Calculated properties

formula & space group & system & method & remark & result & experimental value \\
\hline
Ga2AlPAs2 & Imm2, orthorhombic & - & DFT-PBE & - & effective mass of electrons 0.07 m_e & - \\
MgGeN2 & R-3m & - & MACE-MPA-0+D3(BJ) (machine-learned potential) & - & Hill shear modulus 128.9 GPa; Young's modulus E in the Hill approximation 316.9 GPa; single-crystal elastic constant C11 417.5 GPa; single-crystal elastic constant C12 135.9 GPa; single-crystal elastic constant C13 52.78 GPa; single-crystal elastic constant C33 440.1 GPa & - \\
HfGeO4 (hafnium germanate) & P-4m2, tetragonal & - & DFT (r2SCAN) & doubtful & hole effective mass (harmonic mean over directions) 1.677 m_e & - \\
Cu2MgSiO4 & P-3m1, trigonal & at 6 GPa & DFT (LDA) & - & calculated bandgap energy 0.00 eV & - \\
InGaS2 & - & ultrathin sheet, -1% biaxial strain in its plane & DFT-PBE & doubtful & hole effective mass (harmonic mean over directions) 3.762 m_e & - \\
RbAu3O2 & P-3m1, trigonal & - & DFT (LDA) & - & hole effective mass (harmonic mean over directions) 0.624 m_e & - \\
SiO2 (silica) & P6322, hexagonal & +1.2% biaxial strain in the (0001) plane & SevenNet-0+D3(BJ) (machine-learned potential) & - & lowest q = 0 optical phonon frequency ν_opt (minus sign if imaginary) -32.37 cm⁻¹ & - \\
BaSrHf2O6 & Fm-3m & - & MACE-MPA-0 (machine-learned potential) & without LO-TO splitting & ω_max(Γ) 794 cm⁻¹ & - \\
PdSi (palladium monosilicide) & F-43m, cubic & at 12 GPa & DFT-PBEsol & - & lattice parameter along the a axis 5.219 Å; volumetric mass density 6.285 g/cc; ⟨d_NN⟩ 2.260 Å; average distance from the Pd site to its 4 nearest neighbors 2.260 Å & PdSi (Pnma) at ambient pressure: density 7.69 g/cm³ \\
Sc4GaN5 & R-3m & on the lattice of Sc4InN5 & DFT-PBEsol & - & effective mass of electrons 0.31 m_e & - \\
Mo2CoNiSi2 & R-3m & -1% biaxial strain in the (0001) plane & DFT-PBEsol & - & lattice parameter along the a axis 3.935 Å; unit-cell parameter c 18.95 Å; volumetric mass density 7.169 g/cc; ⟨d_NN⟩ 2.388 Å; minimum distance from Co to its nearest neighbors 2.390 Å; longest Co–X distance (X = first-shell neighbor) 2.399 Å & - \\
SrCa2F6 & I4/mmm, tetragonal & -2% biaxial strain in the (001) plane & PET-MAD-S 1.6 (machine-learned potential) & - & elastic strain energy 5.842 meV/atom; average in-plane stress (tensile positive) -3.270 GPa & - \\
LaYAl2O6 & R32, rhombohedral & -1.5% biaxial strain in the (0001) plane, other dimensions held & DFT-PBE & without LO-TO splitting & ω_max(Γ) 766 cm⁻¹ & - \\
In3Ga2AlN6 & P3m1, trigonal & +1% uniaxial strain along [0001] & revPBE+D3(BJ) & - & calculated bandgap energy 0.15 eV & - \\
Mn2SeTe & P-6m2, hexagonal & - & PET-OMat-S (machine-learned potential) & - & compression modulus 31 GPa & - \\
Sb2Se2Te & R3m, rhombohedral & - & DFT (LDA) & - & formation energy from the elements -0.24 eV per atom & - \\
MgS (magnesium sulfide) & F-43m, cubic & - & DFT (r2SCAN) & - & effective mass of electrons 0.28 m_e & - \\
NiBN2 & P-6m2, hexagonal & on the lattice of FeBN2 & rev-vdW-DF2 & - & total magnetic moment per atom 0.00 μB/atom & - \\
WMoTeSe3 & P1 & +2% uniaxial strain along [001], other dimensions held & GLLB-SC & - & calculated bandgap energy 1.20 eV & - \\
FeCoF2Cl2 & Cmmm, orthorhombic & - & DFT-PBEsol & - & total magnetic moment per atom 0.25 μB/atom & - \\
Sn3GeSi2N8 & Pm, monoclinic & - & PET-OMAD-S+D3(BJ) (machine-learned potential) & without LO-TO splitting & ω_max(Γ) 982 cm⁻¹ & - \\
SnPb3Te4 & Pm-3m, cubic & - & DFT-PBEsol & doubtful & longitudinal sound speed in the polycrystalline material 3.248 km s⁻¹; isotropic aggregate V_S 1.889 km s⁻¹; θ_D from elastic constants 195.3 K & - \\
Sr2ZrTiO6 & P4/mmm & - & DFT-PBEsol & - & calculated bandgap energy 1.84 eV & - \\
CaLaAlO4 & I4mm, tetragonal & - & MACE-MPA-0 (machine-learned potential) & - & Hill shear modulus 87.93 GPa; Young's modulus E in the Hill approximation 222.7 GPa; single-crystal elastic constant C11 260.1 GPa; single-crystal elastic constant C12 88.46 GPa; single-crystal elastic constant C13 124.2 GPa; single-crystal elastic constant C33 236.6 GPa & - \\
LiTi2MnF10 & Fdd2, orthorhombic & - & PBE+U & - & largest single-site spin moment (m_max) 4.670 μ_B & - \\
Ge4ScBi3Te10 & Pm, monoclinic & +1.5% biaxial strain in the (001) plane & DFT (LDA) & doubtful & calculated bandgap energy 0.35 eV & - \\
hexagonal yttrium orthoaluminate & - & +4.5% biaxial strain in the (11-20) plane & GW (G0W0 from PBE) & - & calculated smallest direct gap 5.355 eV & - \\
Au2CuSn3 & P-3m1 & +2% uniaxial strain along [1-100] & DFT (r2SCAN) & - & average DOS within approximately ±0.4 eV of the Fermi level 0.328 states/eV per atom & - \\
Cu2CoNi & P2/m & - & DFT-PBE & - & average DOS within approximately ±0.2 eV of the Fermi level 1.044 states/eV per atom; avg. Fermi velocity v_F 2.575 10⁵ m/s; spin polarization near the Fermi level -65.49 %; largest single-site spin moment (m_max) 1.769 μ_B & - \\
antiperovskite Fe3RhN & - & -1% biaxial strain in the (001) plane & DFT-PBE & - & largest single-site spin moment (m_max) 2.522 μ_B; elastic strain energy 2.491 meV/atom; average in-plane stress (tensile positive) -3.665 GPa & - \\
CsPbI3 & Amm2 & - & DFT-PBEsol & - & mean atomic volume 47.0 Å³/atom & CsPbI3 (Pnma): volume 44.51 Å³/atom (295 K, diffraction) \\
MnFe & P-6m2, hexagonal & - & DFT (r2SCAN) & - & lattice parameter along the a axis 2.449 Å; unit-cell parameter c 3.896 Å; volumetric mass density 9.089 g/cc; ⟨d_NN⟩ 2.407 Å & - \\